Simulation summary

tetragonal Sc2AsS [I41/amd] by r2SCAN -> V/N 19.2 Å^3/atom
rhombohedral Bi4Te2S [R-3m] by LDA -> V/N 30.6 Å^3/atom
rhombohedral Li7Cu5Mn12O32 [R3] by r2SCAN+U -> V/N 9.7 Å^3/atom
monoclinic Sc6Sb5S [C2/m] by r2SCAN -> V/N 24.1 Å^3/atom
Hf2Sb3Te [P21/m] by r2SCAN+rVV10 -> V/N 24.3 Å^3/atom
LiZr2Rh3 [P-3m1] by r2SCAN -> V/N 16.1 Å^3/atom
orthorhombic Au2O(SeO3)2 [Pba2] by HSE06+D3 -> V/N 14.4 Å^3/atom; vs measured: volume 14.18 Å³/atom (diffraction)
ZrSiTe [P4/nmm] by r2SCAN+D4 -> V/N 22.6 Å^3/atom; vs measured: volume 21.66 Å³/atom (295 K, diffraction)
rhombohedral Ba3Sr4O7 [R-3m] by r2SCAN -> V/N 18.9 Å^3/atom
cubic Tm6Cu16Al7 [Fm-3m] by r2SCAN -> V/N 15.4 Å^3/atom
InAl2P3 [Cmc21] by r2SCAN -> V/N 22.1 Å^3/atom
Ag2GaTe3 [Imm2] by r2SCAN+rVV10 -> V/N 30.1 Å^3/atom
tetragonal Ag2CdSiTe4 [I-4] by r2SCAN+rVV10 -> V/N 31.0 Å^3/atom
trigonal MnTi2S6 [P-3m1] by r2SCAN -> V/N 19.9 Å^3/atom
trigonal LiMnVF6 [P321] by r2SCAN+U -> V/N 11.6 Å^3/atom; vs measured: volume 11.32 Å³/atom (293 K, diffraction)
trigonal Cu2In3 [P-3m1] by r2SCAN -> V/N 19.3 Å^3/atom